Crystal  Space group  System  Theory  Remark  Calculated smallest direct gap [eV]  experimental value
tetragonal K2TaSbO6  P4/mmm  +3% uniaxial strain along [110]  HSE06@PBE  -  2.786  -
trigonal carborundum (SiC)  P3m1  +2% uniaxial strain along [0001]  HSE06@PBE  -  3.921  unstrained SiC (cubic, F-43m): smallest direct gap = 6.0 eV (300 K)
orthorhombic ZnGaAlO4  Imma  +4.5% biaxial strain in the (100) plane  PBE0@PBE  -  4.963  -
orthorhombic ordered In0.875Al0.125As  Pmm2  +3% biaxial strain in the (001) plane  HSE06  -  0.326  -
MgO  P42/mnm  -  BLYP  -  3.322  MgO (Fm-3m): band gap = 7.8 eV
tetragonal Ga2AlSb3  I-4m2  -  RPBE  doubtful: the gap is so narrow that the bands may be crossed or inverted  0.105  -
monoclinic Cd3Ga2SnO8  Cm  -2% biaxial strain in the (100) plane  PBE  -  0.393  -
HfZrO4  P-4m2  +1.6% biaxial strain in the (001) plane  HSE06+D3(BJ)  -  5.765  -
tetragonal Au2GaAlS4  I-4  -  GLLB-SC  -  1.164  -
ZrPb3S8  -  sheet, on the lattice of ZrSn3S8  PBE  doubtful: the gap is so narrow that the bands may be crossed or inverted  0.545  -
hexagonal La2YAlO6  P-6m2  -  PBEsol0  -  5.882  -
cubic gallium monophosphide  -  -  HSE06  -  2.894  smallest direct gap = 2.78 eV (zincblende, 300 K)
WMo3S8  Pmm2  +1.5% biaxial strain in the (010) plane  PBE+D3(BJ)  -  1.335  -
tetragonal Ga2AlAs3  I-4m2  +3% uniaxial strain along [110], other dimensions held  HSE06@PBE  -  1.015  -
monoclinic SnSi2O6  C2  -  HSE06@PBE  -  5.444  -
hexagonal Na6SbBi  P-6m2  -  revPBE  doubtful: the gap is so narrow that the bands may be crossed or inverted  0.082  -
trigonal Pt3SeS5  P3m1  -  r2SCAN  doubtful  0.784  -
cuprite red copper oxide  -  at 6 GPa  HSE06  -  2.184  Cu2O (Pn-3m) at ambient pressure: band gap = 2.1 eV (direct)
zinc-blende Si0.5Ge0.5  -  -  PBEsol  -  1.638  -
tetragonal LuNaSSe  I41md  +0.5% uniaxial strain along [110]  PBE0+D3(BJ)-ATM  -  3.579  -
monoclinic ZrWO5  Pm  -  PBEsol  -  0.889  -
anatase HfO2  I41/amd  -  B3LYP  -  6.682  HfO2 (phase not stated): smallest direct gap = 5.9 eV
B2PSb  R3m  -  r2SCAN+D3(BJ)  -  1.688  -
hexagonal cesium cadmium tribromide  -  -  revPBE+D3(BJ)  -  3.056  optical gap = 4.1 eV (experimental value quoted from earlier work)
Ge2N2O  Cmc21  -1% uniaxial strain along [001]  PBE0@PBE  -  5.244  -
monoclinic RbGeBrI2  Cm  +3.6% uniaxial strain along [001], other dimensions held  PBE0  -  2.200  -
α-cuprous tetrachloroaluminate  -  -  PBE  -  2.894  optical gap = 4.3 eV (powder, diffuse reflectance edge)
lonsdaleite elemental silicon  -  -  B3PW91  -  2.244  Si (diamond, Fd-3m): smallest direct gap = 3.4 eV (approximate)
PbMgSSe  R3m  at 2 GPa  HSE06@PBE  -  2.835  -
AlB6N7  Fmm2  at 1 GPa  r2SCAN  -  4.132  -
monoclinic ordered In0.75Al0.25N  Pm  +2% uniaxial strain along [100], other dimensions held  r2SCAN  -  0.605  -
monoclinic K6TaNbO16  C2  -1% biaxial strain in the (001) plane  HSE06@PBE  -  5.342  -